Simulation summary

| crystal | space group | case | method | remark | result | experiment |
|---|---|---|---|---|---|---|
| AlGaO3 | Pm-3m, no. 221 | - | r2SCAN | - | density of states N(E) averaged over approximately EF ± 0.2 eV 0.358 states/eV per atom | - |
| C2SiZr | P6_3mc, no. 186 | - | PET-OMat-S+D3(BJ) (machine-learned potential) | - | elastic stiffness c44 19.39 GPa; ν (Hill average) 0.363 | - |
| AuPb8Pd | C222, no. 21 | lattice fixed to that of PdAuSn8 | PBE | - | mean NN distance 2.847 Å; average distance from the Pb site to its 4 nearest neighbors 2.996 Å | - |
| Ir2PtNiSi4 | Pm | - | SCAN | - | density of states N(E) averaged over approximately EF ± 0.2 eV 0.176 states/eV per atom | - |
| cubic O2Zr | Fm-3m, no. 225 | - | LDA | - | volume 10.7 Å³/atom | volume = 11.34 Å³/atom (diffraction) |
| Co2PtSi6 | Immm, no. 71 | - | SevenNet-l3i5 (machine-learned potential) | without LO-TO splitting | highest optical phonon frequency at Γ 370 1/cm | - |
| BePbSTe | R3m, no. 160 | - | LDA (VWN) | - | mean Fermi speed 11.26 10⁵ m/s | - |
| IrPt | R-3m, no. 166 | lattice fixed to that of IrCo | PBEsol | - | calculated electronic band gap 0.00 eV | - |
| LuScO3 | P3m1 | - | PBE | - | hole effective mass (harmonic mean over directions) 0.810 mₑ | - |
| MgMnSeTe | Pm, no. 6 | +2% uniaxial strain parallel to [001] | LDA | - | magnetic moment per atom 0.00 μ_B/atom | - |
| Si3C2 | Cm | +1.6% uniaxial strain along [010] | GFN1-xTB (tight binding) | - | volume 13.3 Å³/atom | - |
| BiSbTe3 | Cm, no. 8 | - | PBE+D3(BJ) | doubtful: the gap is so narrow that the bands may be crossed or inverted | calculated electronic band gap 0.07 eV | - |